r²SCAN gives Ca9Pd (R-3) a magnetization M of 0.00 μ_B/atom.
r²SCAN predicts that Cs2LiBiO3 (100) (Pnma) has a surface formation energy of 0.15 J/m².
r²SCAN gives BaLa2O4 (311) (Fd-3m) an ionisation energy of 3.42 eV.
r2SCAN+U gives Na4NiRuO6 (C2) an enthalpy of formation of -1.54 eV atom⁻¹.
r²SCAN predicts that Os3IrB4 (P-6m2) has a magnetization M of 0.00 μ_B/atom.
r²SCAN predicts that RbTeO3 (111) (Fm-3m) (remark: perhaps lowered by a distortion) has a surface formation energy of 0.27 J/m².
r2SCAN+rVV10 predicts that TlYTe4 (001) (P4/nbm) has an ionisation energy of 3.46 eV.
HSE06 predicts that chalcopyrite CuInS2 has a calculated bandgap energy of 1.29 eV. As measured, it has a band gap of 1.5 eV (tetragonal, direct).
PBEsol gives Cu6BeSe2 (P-4m2) an enthalpy of formation of -0.08 eV atom⁻¹.
r²SCAN predicts that ordered Sn0.125Ge0.375Si0.5 (I-42m) has an enthalpy of formation of 0.07 eV atom⁻¹.
HSE06, on the structure from r2SCAN, of the electrons alone, at long wavelengths predicts that NaSmRhTaO6 (P2_1/m) has a refractive index from the HSE06 hybrid functional of 2.287 and a birefringence at the HSE06 level of 0.035.
r2SCAN with the coupling to phonons predicts that TiNb2C3 (I4/mmm) has an electronic specific heat coefficient γ calculated with r2SCAN of 7.64 mJ/(mol K²).
derived from AMSET without the carriers' screening of phonons (r2SCAN's bands fitted to HSE06's, with spin-orbit coupling), and from the phonons' Boltzmann equation (r2SCAN) gives ZrSnTe3 (Fddd) (temperature: 600, bands: hse06, carriers: holes, doping: 19) a ZT_max (p-type, T = 600 K, κ_ph scaled from 300 K) of 1.06.
Boltzmann equation in r2SCAN+U gives Mg3NiO4 (Pm-3m) (temperature: 300, grain: 20) a mean relative phonon linewidth at room temperature (BTE, r2SCAN+U) of 0.87 % and a κ_C/(κ_P + κ_C) at room temperature (r2SCAN+U phonon BTE) of 1.61 %.
r²SCAN gives Cu64O (Amm2) an enthalpy of formation of 0.01 eV atom⁻¹.
r²SCAN predicts that Sc2Ti2O7 (Fd-3m) has a K_0 of 211 GPa.
anisotropic Eliashberg theory in r2SCAN predicts that YB2C2 (P4/mbm) has a superconducting transition temperature from anisotropic Eliashberg theory with the r2SCAN functional of 2.9 K. As measured, it has a superconducting temperature of 1 K (by heat capacity, on a textured polycrystal).
r²SCAN predicts that Ca3As2O6 (R-3) has a r2SCAN-BTE κ_l ∥ a at room temperature of 4.51 W/m·K, a b-axis lattice thermal conductivity at room temperature from the Boltzmann transport equation with r2SCAN of 4.51 W/m·K, a r2SCAN BTE lattice thermal conductivity along c at room temperature of 3.74 W/m·K, a thermal-conductivity-weighted median phonon mean free path at room temperature from r2SCAN BTE calculations of 22.6 nm, a κ_L (avg., isotopically pure, 300 K, r2SCAN-BTE) of 4.26 W/m·K and a relative weight of four-phonon processes in the scattering of heat-conducting phonons at room temperature (r2SCAN Boltzmann transport) of 5.1 %.
Boltzmann equation in the hybrid HSE06 gives Ta2Ni2InGa (P-4m2) (temperature: 300) a directionally averaged HSE06 κ_L at room temperature of 13.4 W/m·K, a LTC in the most thermally resistive direction at room temperature from the phonon Boltzmann equation at the HSE06 level of 12.16 W/m·K, a κ_L,max/κ_L,min at room temperature (HSE06, BTE) of 1.15, an average phonon broadening relative to mode frequency at room temperature from the BTE with the HSE06 hybrid functional of 0.63 % and an off-diagonal fraction κ_OD/κ_L at room temperature from phonon Boltzmann transport at the HSE06 level of 0.66 %.
r²SCAN predicts that Be6SiO8 (P-42m) (temperature: 300) has a r2SCAN BTE lattice thermal conductivity along c at room temperature of 107.69 W/m·K.
r²SCAN predicts that Ba9Sn5Br16 (R-3m) has an enthalpy of formation of -2.08 eV atom⁻¹.
r2SCAN, Reuss's bound at 300 K predicts that MnCu3 (P6_3/mmc) has a bulk modulus in the Reuss approximation at room temperature from the r2SCAN meta-GGA of 126.5 GPa.
r²SCAN gives IrInAs (210) (F-43m) (remark: perhaps lowered by a distortion) a surface formation energy of 0.60 J/m².
PBEsol predicts that Ca2ReC2 (Pnma) has a shear modulus of 41 GPa and a Young's modulus of elasticity of 102 GPa.
r2SCAN, from the optical spectrum gives Al15Si3P11 (Pmm2) a Drude plasma energy ħω_p of 2.22 eV.
r²SCAN predicts that Hf6O (R-3) has a shear modulus of 78 GPa and a Young's modulus of elasticity of 197 GPa.
r2SCAN+rVV10 gives Ag3TaTe4 (P-43m) a volume of 32.2 Å3/atom.
HSE06 gives hexagonal GaN (temperature: 300) a lattice thermal conductivity along the c axis at room temperature (BTE, HSE06) of 232.57 W/m·K. Measurements on it find a thermal conductivity of 200 W/(m K) (along c).
HSE06 predicts that Cs3TaTe2S2 (Pnma) has a calculated bandgap energy of 2.81 eV.
r²SCAN predicts that La3AlTe6 (021) (Cmc2_1) has a surface formation energy of 0.38 J/m².
r2SCAN+rVV10 gives K2MoO2F4 (Cm) a magnetization M of 0.00 μ_B/atom.
r2SCAN+rVV10 gives Li3Nd2(BO3)3 (P21/c) (remark: 4f moments left out) a magnetization M of 0.00 μ_B/atom.